First-principles data

Compound	Symmetry	System	lab value	Functional	Remark	Result
Y₂PdAg	P4/mmm	ε_biax = -2% in the (110) plane	-	PBEsol	-	E_strained − E_unstrained 7.093 meV atom⁻¹; mean biaxial stress (tension positive) -2.650 GPa
ZnY2F8	C2/m	-	-	LDA	-	ΔEf -3.99 eV per atom
Na2BaSnO4	I-42m	-	-	PBEsol	-	electron band mass 0.38 m₀
WN2	P-6m2	-2.4% biaxial strain in the (10-10) plane	-	PBEsol	without LO-TO splitting	highest-frequency Γ mode without LO–TO splitting 1209 cm⁻¹
Sr₂Cd₂SiGe	P4mm	-	-	rSCAN	-	near-Fermi-level density of states (DOS, window half-width ≈ 0.2 eV) 0.191 states/eV per atom
LiAgB₂Se₄	I4̄	-	-	HSE06	without LO-TO splitting	highest-frequency Γ mode without LO–TO splitting 615 cm⁻¹
Li₂RhGa	F4̄3m	-	-	PBEsol+DMFT	-	computed energy gap 0.00 eV
Ti₃SnO₈	C222	-	-	PET-OMat-S (machine-learned potential)	-	atomic volume 12.4 Å³/atom
Mg2Zn3S3Te2	R3m	-1% uniaxial strain along [1-100]	-	HSE06	-	computed energy gap 1.52 eV
Ga₃AlN₃Sb	Cm	ε_biax = +2.4% in the (001) plane	-	LDA	-	computed energy gap 0.00 eV
CaAgGa₃	I4̄m2	-	-	r2SCAN	-	electron-phonon resistivity at 300 K 15.8 μΩ-cm
nickel monoxide (NiO)	P3m1	-	NiO (Fm-3m): volume = 9.11 Å³/atom (diffraction)	BEEF-vdW	-	atomic volume 11.6 Å³/atom